Task: estimate the r2SCAN result for trigonal In2Al4P5Sb [P3m1, no. 156].
Answer: electron effective mass 0.37 m_e

Q: What does r2SCAN give for Ca2LaAsO6 [P21/c]?
A: The formation energy is -2.79 eV/atom.

Q: What does HSE06+D3 give for monoclinic C4H7N3S2 [P21/c, no. 14] (remark: doubtful: the cells may differ in a second way, such as a distortion that only some of them made, so their differences needn't come from the stated change)?
A: The electron effective mass is 0.84 m_e.

Q: What does PET-OMAD-S (machine-learned potential) give for CsCl-type CoGa (+1.2% uniaxial strain along [001])?
A: The energy relative to the unstrained cell is 0.295 meV/atom and the uniaxial stress, positive in tension is 0.547 GPa.

Q: What does AM05 give for trigonal CsK2Cl3 [P-3m1, no. 164]?
A: The elastic constant C33 is 22.38 GPa, the elastic constant C44 is 10.49 GPa, the Poisson's ratio (Hill average) is 0.265, the longitudinal speed of sound in a polycrystal is 3.144 km/s, the transverse speed of sound in a polycrystal is 1.777 km/s and the elastic Debye temperature is 179.0 K.

Q: What does rigid-ion Morse (force field) give for trigonal MgAl2SnO6 [P-3m1, no. 164] (remark: doubtful: it relaxed to a cell whose proportions differ from the given one's by over 8%)?
A: The bulk modulus is 149 GPa.

Q: What does HSE06 give for tetragonal Sc3Cu2Cd [P4/mmm, no. 123]?
A: The elastic constant C33 is 104.9 GPa, the elastic constant C44 is 58.05 GPa, the Poisson's ratio (Hill average) is 0.285, the longitudinal speed of sound in a polycrystal is 4.978 km/s, the transverse speed of sound in a polycrystal is 2.731 km/s and the elastic Debye temperature is 340.0 K.

Task: estimate the LDA result for rhombohedral BaPdCuGa [R3m, no. 160] (remark: doubtful: it includes the strain energy of another functional's geometry).
Answer: formation energy -0.44 eV/atom

Q: What does r2SCAN give for MgGeSbAs [P1]?
A: The density is 4.342 g/cm³, the mean distance to the nearest neighbour is 2.537 Å, the lattice constant a is 7.492 Å, the lattice constant b is 7.512 Å and the lattice constant c is 8.465 Å.

Task: estimate the CHGNet 0.3.0 (machine-learned potential) result for trigonal BaSi2 [P-3m1] (-2% uniaxial strain along [1-100]).
Answer: volume 25.8 Å³/atom
In the lab, unstrained BaSi2 (P-3m1) shows a volume of 25.20 Å³/atom (diffraction).

Task: estimate the PBEsol0 result for monoclinic Ga2F3 [C2/m, no. 12] (at 8 GPa).
Answer: theoretical smallest direct gap 4.231 eV

Task: estimate the rVV10 result for monoclinic WHf2Se3Te3 [Cm, no. 8] (at 4 GPa).
Answer: bulk modulus 60 GPa